Simulation summary

Li$_{2}$CuAs in F$\bar{4}$3m, no. 216
functional: DFT (r2SCAN)
volume: 13 Å³/atom

HfOsCoGa in F$\bar{4}$3m, no. 216
functional: PET-OMat-S (machine-learned potential)
formation energy: -0.4 eV/atom

zinc-blende GaAs in F$\bar{4}$3m, no. 216, +2.25% [001]/[110] shear strain
functional: GFN1-xTB (tight binding)
remark: without LO-TO splitting
highest zone-center phonon frequency: 217 cm-1
measured: unstrained GaAs (F-43m): highest zone-centre phonon 268.2 cm⁻¹ (far-infrared ellipsometry)

Lu$_{4}$Ti$_{2}$MgZnN$_{2}$ in I4/mmm, no. 139
functional: MACE-MPA-0 (machine-learned potential)
remark: without LO-TO splitting
highest zone-center phonon frequency: 516 cm-1